Computed values

Crystal & Space group & System & experiment & Functional & Calculated min. direct gap [eV] \\
\hline
orthorhombic GeF$_{2}$ & P2$_{1}$2$_{1}$2$_{1}$ & - & - & HSE06@PBE & 5.519 \\
fluorite-type SrCl$_{2}$ & Fm-3m & - & band gap = 7.5 eV (Cl K and L2) & revPBE & 5.725 \\
rhombohedral ScInO$_{3}$ & R-3 & - & - & WC & 3.406 \\
orthorhombic LiInS$_{2}$ & Pna2$_{1}$ & +2.25% [100]/[010] shear strain & unstrained LiInS2 (Pna21): band gap = 3.59 eV (298 K) & LDA & 1.933 \\
orthorhombic Li$_{4}$CaB$_{2}$O$_{6}$ & Pnnm & - & - & PBEsol+D3(BJ) & 4.657 \\
Bi$_{2}$In$_{2}$Se$_{3}$TeS$_{2}$ & - & sheet & - & GLLB-SC & 2.305 \\
orthorhombic Cd$_{5}$S$_{3}$SeTe & Imm2 & - & - & HSE06+D3(BJ) & 1.337 \\
rock-salt SrTe & Fm-3m & +1% uniaxial strain parallel to [111] & unstrained SrTe (Fm-3m): smallest direct gap = 3.6 eV (optical spectroscopy) & PBEsol & 2.324 \\
Mo$_{2}$SeS$_{3}$ & - & sheet & - & RPBE & 1.529 \\
orthorhombic InAl$_{5}$As$_{6}$ & Pmm2 & constrained to the GaAl$_{5}$As$_{6}$ lattice & - & PBE & 1.213 \\
monoclinic Li$_{2}$P$_{3}$ & C2/m & - & - & GW (G0W0 from PBE) & 1.531 \\
trigonal Na$_{3}$TaNb$_{2}$O$_{9}$ & P-3m1 & under biaxial strain of +3% in the (0001) plane & - & HSE06@PBE & 3.699 \\
orthorhombic Hf$_{2}$GeSiO$_{8}$ & Cmmm & - & - & PBE0@PBE & 4.208 \\
orthorhombic SnSe & Pnma & - & smallest direct gap = 1.07 eV (orthorhombic (GeS-type, Pnma), single crystal, 20 K, photoreflectance) & HSE06 & 1.148 \\
In4TeSeS2 & Pm & (001)-plane biaxial strain: -0.75% & - & HSE06@PBE & 1.783 \\
cubic double perovskite Ba$_{2}$ZnWO$_{6}$ & - & - & - & MS2 & 3.308 \\
InGaAlP3 & Cm & +1.6% biaxial strain in the (100) plane & - & LDA & 1.268 \\
GeSi7 & Cm & at 1 GPa & - & PBEsol & 0.805 \\
trigonal GaAlAs$_{2}$ & P3m1 & under biaxial strain of -1% in the (0001) plane & - & PBEsol & 0.804 \\
monoclinic ZnSiO$_{3}$ & C2/m & -0.75% uniaxial strain parallel to [010] & - & HSE06@PBE & 4.817 \\
YTaO4 & P4/nbm & - & YTaO4 (C2/c): optical gap = 5.0 eV (single crystal, absorption edge from Tauc plots of polarized transmittance) & HSE06 & 5.870 \\
Pt3TeSSe4 & - & 2D sheet, uniaxial strain εxx = +1.6%, x ∥ shortest lattice vector & - & HSE06@PBE & 1.744 \\
tetragonal InBP$_{2}$ & P-4m2 & under biaxial strain of +2% in the (001) plane & - & PBE+D4 & 0.480 \\
Al3PAsSb & P3m1 & - & - & r2SCAN0 & 2.359 \\
LuGaO3 & C2/m & - & - & HSE06@PBE & 5.042 \\
monoclinic SiCl$_{3}$ & C2/m & - & - & rev-vdW-DF2 & 4.888 \\
MgScS2I & I-4m2 & -0.75% biaxial strain in the (001) plane & - & PBE0 & 3.956 \\
orthorhombic BaSnZr$_{2}$O$_{6}$ & Pmm2 & under biaxial strain of -1.2% in the (010) plane & - & HSE06@PBE & 4.150 \\
monoclinic YScAlN$_{3}$ & C2/m & - & - & SCAN & 1.570 \\
trigonal CaAs$_{2}$O$_{6}$ & P-31m & - & - & r²SCAN & 4.718 \\
beta-Y$_{2}$Si$_{2}$O$_{7}$ & - & +1.5% biaxial strain parallel to (100), zero out-of-plane strain & - & GLLB-SC & 8.773 \\
trigonal MoSTe & P-3m1 & - & - & GW (G0W0 from LDA) & 1.679 \\